Simulation summary

| Compound | Space group | System | Theory | Remark | Result | lab value |
|---|---|---|---|---|---|---|
| Sb3AlN3P | P3m1, No. 156 | - | r²SCAN | - | D_calc 4.641 g/cm3; mean nearest-neighbour distance 2.164 Å; a 3.323 Å; unit cell dimension c 17.41 Å; mean radius of the first coordination shell around the antimony site 2.442 Å | - |
| Ga2Mg | P-62m, No. 189 | - | r²SCAN | - | D_calc 4.884 g/cm3; mean nearest-neighbour distance 2.929 Å; a 5.155 Å; unit cell dimension c 4.838 Å; mean distance between the gallium site and the 12 closest atoms 2.969 Å | - |
| GaAlFe6Ge4 | Immm, No. 71 | - | r²SCAN | - | D_calc 6.856 g/cm3; mean nearest-neighbour distance 2.486 Å; a 4.995 Å; cell length b 8.101 Å; unit cell dimension c 8.647 Å; avg. distance from Ga to its 6 NNs 2.495 Å | - |
| ScSbS2 | P1 | - | PBEsol | - | D_calc 3.985 g/cm3; mean nearest-neighbour distance 2.526 Å; a 3.820 Å; cell length b 6.332 Å; unit cell dimension c 8.022 Å; mean distance between the antimony site and the 4 closest atoms 2.813 Å | - |
| AuNaCs3I2Cl | Pm, No. 6 | - | r²SCAN | - | D_calc 3.862 g/cm3; mean nearest-neighbour distance 3.222 Å; a 8.702 Å; cell length b 5.281 Å; unit cell dimension c 8.859 Å; angle between the a and c axes of the conventional cell 106.5 deg | - |
| TaTi | P4/mmm, No. 123 | - | PBEsol | - | D_calc 11.27 g/cm3; mean nearest-neighbour distance 2.798 Å; a 3.255 Å; unit cell dimension c 3.182 Å; mean distance between the tantalum site and the 8 closest atoms 2.798 Å | - |
| InPtSi | F-43m, No. 216 | - | r²SCAN | - | D_calc 9.764 g/cm3; mean nearest-neighbour distance 2.653 Å; a 6.126 Å; mean distance between the indium site and the 4 closest atoms 2.653 Å | - |
| Ir2Ti6Ta3Hf | R3m, No. 160 | - | r²SCAN | - | D_calc 11.36 g/cm3; mean nearest-neighbour distance 2.701 Å; a 5.349 Å; unit cell dimension c 24.67 Å; avg. distance from Ta to its 16 NNs 3.105 Å; avg. distance from Hf to its 16 NNs 3.124 Å | - |
| Pb5Ge2S5Se2 | R3m, No. 160 | - | HSE06 | - | D_calc 6.942 g/cm3; mean nearest-neighbour distance 2.826 Å; a 4.134 Å; unit cell dimension c 72.72 Å; mean distance between the germanium site and the 6 closest atoms 2.856 Å | - |
| PbHfGe2O8 | P2/m, No. 10 | - | r²SCAN | - | D_calc 8.097 g/cm3; mean nearest-neighbour distance 1.935 Å; a 4.675 Å; cell length b 3.084 Å; unit cell dimension c 9.375 Å; angle between the a and c axes of the conventional cell 91.19 deg | - |
| Sc4Ba4AsP3 | I4mm, No. 107 | - | r²SCAN | - | D_calc 3.795 g/cm3; mean nearest-neighbour distance 2.928 Å; a 6.063 Å; unit cell dimension c 21.35 Å; avg. distance from As to its 4 NNs 2.773 Å; avg. distance from P to its 4 NNs 2.684 Å | - |
| SnCdNa2Te4 | I-4, No. 82 | - | r²SCAN | - | D_calc 4.260 g/cm3; mean nearest-neighbour distance 2.859 Å; a 7.236 Å; unit cell dimension c 11.73 Å; mean distance between the tellurium site and the 4 closest atoms 2.956 Å | - |
| ZrCa6S8 | Fm-3m, No. 225 | - | r²SCAN | - | D_calc 2.701 g/cm3; mean nearest-neighbour distance 2.722 Å; a 11.31 Å; mean distance between the zirconium site and the 6 closest atoms 2.601 Å | - |
| NbMo2 | P4/mmm | - | r²SCAN | - | D_calc 9.656 g/cm3; mean nearest-neighbour distance 2.757 Å; a 3.194 Å; unit cell dimension c 9.604 Å; mean distance between the niobium site and the 8 closest atoms 2.783 Å | - |
| SnPb4STe4 | R3m, No. 160 | - | PBEsol | - | D_calc 7.910 g/cm3; mean nearest-neighbour distance 3.120 Å; a 4.457 Å; unit cell dimension c 54.54 Å; mean distance between the tin site and the 6 closest atoms 3.141 Å | - |
| WN2 | Fd-3m, No. 227 | +2.4% (001) biaxial strain | r²SCAN | - | D_calc 4.487 g/cm3; mean nearest-neighbour distance 1.855 Å; minimum distance from W to its nearest neighbors 1.855 Å; maximum first-shell W–neighbour separation r_max 1.855 Å; strain along the (001) plane normal -3.547 % | unstrained WN2 (hexagonal): density 7700 kg/m³ |
| ScGaSb2Te6 | R3m | - | r2SCAN+rVV10 | - | D_calc 6.106 g/cm3; mean nearest-neighbour distance 2.924 Å; a 4.170 Å; unit cell dimension c 60.88 Å; mean distance between the gallium site and the 6 closest atoms 2.929 Å | - |
| zinc-blende MgSe | F-43m | +2.4% biaxial strain in the (001) plane | r²SCAN | - | D_calc 3.235 g/cm3; mean nearest-neighbour distance 2.584 Å; minimum distance from Se to its nearest neighbors 2.584 Å; maximum first-shell Se–neighbour separation r_max 2.584 Å; strain along the (001) plane normal -3.452 % | unstrained MgSe (cubic): density 4.2 g/cm³ |
| B1 BaO | - | [001] axis strained uniaxially by +0.8% | HSE06 | - | D_calc 5.997 g/cm3; mean nearest-neighbour distance 2.760 Å; minimum distance from O to its nearest neighbors 2.760 Å; maximum first-shell O–neighbour separation r_max 2.788 Å; mean lateral strain ε_lat -0.222 % | unstrained BaO (rock salt, Fm-3m): density 5.992 g/cm³ (298 K, X-ray density) |
| Al2Ge2Se3S | Fmm2, No. 42 | - | r²SCAN | - | D_calc 4.228 g/cm3; mean nearest-neighbour distance 2.434 Å; a 6.149 Å; cell length b 10.84 Å; unit cell dimension c 11.04 Å; avg. distance from Ge to its 6 NNs 2.951 Å | - |
| MnFe7 | Im-3m, No. 229 | - | r²SCAN | - | D_calc 7.628 g/cm3; mean nearest-neighbour distance 2.507 Å; a 5.790 Å; mean distance between the manganese site and the 8 closest atoms 2.507 Å | - |
| CsSrIrH6 | F-43m | - | r²SCAN | - | D_calc 5.072 g/cm3; mean nearest-neighbour distance 1.954 Å; a 8.186 Å; mean distance between the strontium site and the 12 closest atoms 2.917 Å | - |
| Ag2CdSnSe3S | Pm | - | r²SCAN | - | D_calc 5.446 g/cm3; mean nearest-neighbour distance 2.540 Å; a 7.027 Å; cell length b 4.142 Å; unit cell dimension c 7.498 Å; angle between the a and c axes of the conventional cell 90.62 deg | - |
| BiFe2SbO8 | Immm, No. 71 | - | r²SCAN | not the ground state | D_calc 6.811 g/cm3; mean nearest-neighbour distance 2.005 Å; a 6.316 Å; cell length b 6.543 Å; unit cell dimension c 6.731 Å; avg. distance from Bi to its 6 NNs 2.099 Å | - |
| CsAuHgTe2 | Cmme | - | HSE06 | - | D_calc 6.697 g/cm3; mean nearest-neighbour distance 2.935 Å; a 7.344 Å; cell length b 14.74 Å; unit cell dimension c 7.199 Å; mean distance between the mercury site and the 4 closest atoms 2.885 Å | - |
| InNi2Zn | P4/mmm, No. 123 | - | PBEsol | - | D_calc 9.323 g/cm3; mean nearest-neighbour distance 2.602 Å; a 3.964 Å; unit cell dimension c 3.373 Å; mean distance between the nickel site and the 12 closest atoms 2.669 Å | - |
| CSi4 | Imma, No. 74 | - | r²SCAN | - | D_calc 2.507 g/cm3; mean nearest-neighbour distance 2.159 Å; a 3.447 Å; cell length b 3.726 Å; unit cell dimension c 25.65 Å; mean distance between the carbon site and the 4 closest atoms 2.027 Å | - |
| In2ZnPt | P63/mmc, No. 194 | - | r²SCAN | - | D_calc 10.52 g/cm3; mean nearest-neighbour distance 2.759 Å; a 4.516 Å; unit cell dimension c 8.760 Å; mean distance between the platinum site and the 11 closest atoms 2.873 Å | - |
| Zr3P4 | I-43d, No. 220 | - | r²SCAN | - | D_calc 5.371 g/cm3; mean nearest-neighbour distance 2.701 Å; a 7.893 Å; mean distance between the phosphorus site and the 9 closest atoms 2.811 Å | - |
| cubic perovskite CaCsCl3 | Pm-3m, No. 221 | - | r²SCAN | - | D_calc 2.928 g/cm3; mean nearest-neighbour distance 2.930 Å; a 5.411 Å; mean distance between the calcium site and the 6 closest atoms 2.705 Å | density 2.9 g/cm³, a = 5.399 Å (cubic perovskite, 260 K, neutron powder diffraction) |
| BeZn3Te4 | Pm | - | r²SCAN | - | D_calc 5.493 g/cm3; mean nearest-neighbour distance 2.553 Å; a 6.974 Å; cell length b 4.229 Å; unit cell dimension c 7.335 Å; angle between the a and c axes of the conventional cell 90.04 deg | - |
| InZn2N | R-3m, No. 166 | - | r²SCAN | - | D_calc 7.174 g/cm3; mean nearest-neighbour distance 2.335 Å; a 3.186 Å; unit cell dimension c 20.50 Å; mean distance between the zinc site and the 3 closest atoms 2.109 Å | - |